When trigonal CuScS₂ (space group #156) is calculated with r2SCANh, the calculated band gap is 1.77 eV. In the lab, it shows a band gap of 2.05 eV (powder, diffuse reflection spectroscopy). When orthorhombic CuHgSI (space group #33) is calculated with r2SCAN+rVV10, the volume is 25.8 Å³ per atom. In experiments on it, the volume is 26.11 Å³/atom (diffraction). We ran r2SCAN+rVV10 on orthorhombic Rb₂CuMgAlTe₄ (space group #21) (remark: with spin-orbit coupling) and found that its energy above competing phases is 31 meV/atom. When the (112) surface of tetragonal MnAlSi (space group #129) is calculated with DFT-r2SCAN, the work function is 4.58 eV.